First-principles data

Within HSE06, neutral antisite gallium on the antimony sublattice (Ga_Sb) (next to 3 Al and 1 Ga) in GaAl2Sb3 (P2) (calculated in a cell of 24 atoms) is found to have a calculated widest gap near the Fermi level of 0.755 eV and a calculated gap between filled and empty levels of 0.000 eV.
A neutral aluminum vacancy (V_Al) in GaAlBN3 (P21) (calculated in a cell of 36 atoms) was studied in MS1, where its calculated widest gap near the Fermi level equals 2.644 eV and its calculated gap between filled and empty levels equals 0.090 eV.
Within HSE06, a neutral selenium vacancy (V_Se) (site 1 of 2) in a sheet of Mo2SSe2Te (calculated in a cell of 36 atoms) is found to have a calculated widest gap near the Fermi level of 1.310 eV and a calculated gap between filled and empty levels of 1.310 eV.
Within vdW-DF, a scandium-on-tantalum substitution (Sc_Ta) in M'-YTaO4 (P2/c) (on 1 of 4 sublattice sites) is found to have a calculated widest gap near the Fermi level of 3.734 eV and a calculated gap between filled and empty levels of 0.151 eV. When undoped YTaO4 (P2/c) is measured, the band gap is 5.1 eV (powder, absorption edge and luminescence excitation).
Within HSE06+D3(BJ), neutral antisite bismuth on the tellurium sublattice (Bi_Te) (site 3 of 8) in Bi2Sb4SeTe8 (P3m1) (calculated in a cell of 45 atoms) is found to have a calculated widest gap near the Fermi level of 0.361 eV and a calculated gap between filled and empty levels of 0.000 eV.
An indium-on-zinc substitution (In_Zn) (site 2 of 2) in MgZnO2 (C222) (on 1 of 12 sublattice sites) was studied in WC, where its calculated widest gap near the Fermi level equals 1.751 eV and its calculated gap between filled and empty levels equals 0.000 eV. Experiment gives MgZnO2 (alloy, P63mc) a band gap of 4.5 eV (film).
A nickel-on-silver substitution (Ni_Ag) (site 2 of 2) in Ag2GaBO4 (I-4) (doped with 25% nickel) was studied in r2SCANh, where its calculated widest gap near the Fermi level equals 0.530 eV, its calculated gap between filled and empty levels equals 0.375 eV, its net spin moment of the cell equals 1.001 μB and its largest spin moment on one atom equals 1.019 μB.
CaMgGe (P4/nmm) was studied in HISS, where its calculated widest gap near the Fermi level equals 0.730 eV and its calculated gap between filled and empty levels equals 0.730 eV.
An arsenic-on-sulfur substitution (As_S) in MgCd3S2Se2 (Fmm2) (on 1 of 8 sublattice sites) was studied in DD-r2SCANH (remark: doubtful), where its calculated widest gap near the Fermi level equals 1.236 eV.
Within MS-B86bl, a sodium-on-magnesium substitution (Na_Mg) in Mg6TiO8 (Fm-3m) (on 1 of 24 sublattice sites) is found to have a calculated widest gap near the Fermi level of 4.006 eV and a calculated gap between filled and empty levels of 0.000 eV.
Within DD-PBE0, Ba2CePtO6 (Fm-3m) is found to have a calculated widest gap near the Fermi level of 3.094 eV and a calculated gap between filled and empty levels of 3.094 eV.
GeS2 (Fdd2) was studied in HSE06, where its calculated widest gap near the Fermi level equals 3.539 eV and its calculated gap between filled and empty levels equals 3.539 eV. In experiments on GeS2 (phase not stated), the band gap is 3.4 eV.